According to DD-RSH-CAM, monoclinic Sc₄GeO₈ (space group C2/m) has a calculated band gap of 6.75 eV.
According to HSE06, tetragonal Ir₂InSn (space group P4/mmm) has an average volume per atom of 16.7 Å³/atom.
According to HSE06, cubic MgAu₂Al (space group Fm3̄m) (remark: doubtful: it includes the strain energy of another functional's geometry) has a formation energy of -0.48 eV/atom.
According to r2SCAN, In3Al2As5 (space group R3m) (+4.5% uniaxial strain along [0001]) has an energy relative to the unstrained structure of 17.88 meV per atom and a uniaxial stress σ (positive in tension) of 4.853 GPa.
At the PBEsol level, CsK2InCl6 (space group R3) (-2% biaxial strain in the (0001) plane) shows a lowest optical-branch frequency at the BZ center (negative for an imaginary mode) of 39.52 cm-1, a mean high-frequency relative permittivity of 2.581, an orientationally averaged refractive index in the long-wavelength limit of 1.607 and a ne − no of 0.002.
At the r²SCAN+SOC level, monoclinic TiZrMoSi₆ (space group P2) shows a formation energy of -0.47 eV/atom.
At the LDA (VWN) level, Sc3Ni2Cd (space group P4/mmm) shows a DOS within ~0.2 eV of EF of 0.721 states/eV per atom.
According to LDA, tetragonal Cs₂RuBrCl₅ (space group I4mm) has a magnetic moment per atom of 0.22 Bohr magnetons per atom.
At the CHGNet 0.3.0 (machine-learned potential) level, C40 vanadium disilicide shows an average volume per atom of 12.7 Å³/atom. When it is measured, the volume is 12.82 Å³/atom (diffraction).
According to MS0, MoSi2-type Ti₂Zn has a DOS within ~0.2 eV of EF of 0.831 states/eV per atom and a Fermi velocity averaged over the Fermi surface of 3.070 10⁵ m/s.
At the HSE06 level, monoclinic NiPdAg₂O₄ (space group P2/m) ((001) biaxial strain, ε = +2%) shows a calculated lowest direct band-gap energy E_dir of 1.615 eV.
At the r2SCAN level, rhombohedral antimony shows a unit-cell edge length a of 4.340 angstrom, a c of 11.62 angstrom, a density ρ of 6.399 g cm⁻³, an average nearest-neighbor distance of 2.922 angstrom, a shortest bond length from Sb to its first coordination sphere of 2.922 angstrom and a first-shell Sb bond distance (max.) of 3.450 angstrom. Experimentally, it has a = 4.308 Å (rhombohedral, hexagonal axes) and a density of 6.697 g/cm³ (α (rhombohedral), 299 K).
At the SevenNet-0 (machine-learned potential) level, Pt2RhZn (space group Pmm2) shows a bulk modulus K of 197 GPa.
At the r2SCAN level, TaMoVCrC2 (space group P4mm) (+2% uniaxial strain along [110], other dimensions held) shows a DOS within ~0.2 eV of EF of 0.508 states/eV per atom, an energy relative to the unstrained structure of 8.232 meV per atom and a uniaxial stress σ (positive in tension) of 11.24 GPa.
According to r²SCAN+D3(BJ), rhombohedral Hf₂TiS₆ (space group R3̄) has a density ρ of 5.181 g cm⁻³, an average nearest-neighbor distance of 2.464 angstrom, a unit-cell edge length a of 6.165 angstrom, a c of 17.44 angstrom and a mean S–neighbor distance (3 nearest neighbors) of 2.501 angstrom.
According to r2SCAN, monoclinic HfTa₂Nb₂ (space group C2/m) has an average volume per atom of 18.8 Å³/atom.